First-principles data

Y2Sb [P4/nmm], (100) surface, 8.8 Å film | HSE06 hybrid DFT | DOS within ~0.2 eV of EF: 0.928 states/eV per atom
monoclinic In2KCsI4 [#10], neutral Cs antisite on the K site, calculated in a cell of 32 atoms | HSE06 hybrid DFT | theoretical largest Eg near the Fermi energy: 3.066 eV | theoretical electronic gap between occupied and empty levels: 3.066 eV
tetragonal Cr4W [#87], (110) face, 4.6-Å-thick slab | DFT-LDA (remark: doubtful: it includes the strain energy of another functional's geometry) | γ_surf: 3.79 J/m2
Th3P4-type Hf3N4, Ca-on-Hf substitution, sublattice concentration 1/12 | HSE06 hybrid DFT | theoretical largest Eg near the Fermi energy: 2.003 eV | theoretical electronic gap between occupied and empty levels: 0.000 eV [measured: undoped Hf3N4 (I-43d): band gap 2.05 eV (soft X-ray absorption and emission spectroscopy)]
TaPd2Cu [I4/mmm], (100) surface, 7.7 Å film | rev-vdW-DF2 | DOS within ~0.2 eV of EF: 0.779 states/eV per atom
monoclinic Sn5Ge5Si2 [#6], In-on-Ge substitution (next to 1 Ge and 3 Sn), sublattice concentration 1/10 | DFT (PBEsol) | DOS within ~0.4 eV of EF: 0.164 states/eV per atom
monoclinic CrHf5N6 [#10] | HLE17 | DOS within ~0.4 eV of EF: 0.442 states/eV per atom | electron spin polarization in an energy window around EF: 36.26 % | highest spin magnetic moment among all atomic sites: 3.454 μB
Sn2Si5Ge7 [I-4m2], Al substituting for Sn, 1 in 4 | HSE06 hybrid DFT | theoretical largest Eg near the Fermi energy: 0.421 eV | theoretical electronic gap between occupied and empty levels: 0.000 eV
Sr4PSbICl [P2/m] | TM (remark: doubtful) | directionally averaged hole effective mass (harmonic mean): 0.552 mₑ
trigonal Ga6RhY2 [#147], neutral Rh antisite on the Y site, calculated in a cell of 27 atoms | HSE06 hybrid DFT | DOS within ~0.4 eV of EF: 0.373 states/eV per atom
Hf2N2Se [P-3m1] | HSE06 hybrid DFT | theoretical band gap: 1.45 eV
orthorhombic AlInBSb3 [#44] | r2SCAN+D3(BJ) | mean atomic volume: 26.8 Å³ per atom
orthorhombic MgSiN2 [Pna21], Se substituting for N (site 2 of 2), 12.5% Se | HSE06 hybrid DFT | lattice constant a: 5.492 Å | b: 6.705 Å | unit-cell parameter c: 5.149 Å | ΔV_atom/V_atom: 12.06 %
AlZnAuSc, film, in (110) orientation,, around 9 angstroms thick, outermost zinc swapped out for cadmium | HISS+SOC | theoretical band gap: 0.00 eV
monoclinic SnPd5 [#12], (100) face, 4.1-Å-thick slab | DFT (PBEsol) | theoretical band gap: 0.00 eV
tetragonal SnAl2Ag9 [#123] | PBEsol+D3(BJ) | DOS within ~0.4 eV of EF: 0.298 states/eV per atom
monoclinic TeSe2 [#5], neutral Te vacancy defect, in the tellurium-rich limit, using a cell of 24 atoms | PET-OMat-S+D3(BJ) (machine-learned potential) | formation energy E_f: 1.03 eV
orthorhombic InTi2 [#63], Ga-on-In substitution, sublattice concentration 1/12 | optPBE-vdW | DOS within ~0.4 eV of EF: 1.153 states/eV per atom
TiNiGe [P4/nmm], Hf substituting for Ti, 1 in 8 | HSE06 hybrid DFT | DOS within ~0.4 eV of EF: 0.317 states/eV per atom
cubic AlPdV6 [#200], neutral Pd vacancy defect, 32-atom cell, μi = μi(pure element) | PET-OMAD-S (machine-learned potential) | formation energy E_f: 3.77 eV
triclinic HfCu2SSe2 [#2], neutral Se vacancy defect (4-fold site), calculated in a cell of 24 atoms | r2SCAN50 | theoretical largest Eg near the Fermi energy: 3.712 eV | theoretical electronic gap between occupied and empty levels: 3.712 eV
tetragonal PdPt3Ca2Ge4 [#115] | HSE03 | DOS within ~0.4 eV of EF: 0.378 states/eV per atom
monoclinic Pt3VS2Se6 [#6], atomically thin sheet, 2 layers thick | HSE12s | highest spin magnetic moment among all atomic sites: 1.425 μB
Sn2S3, P substituting for S (2-fold site) in a sheet, 1 in 18 | MS0 | work function: 5.27 eV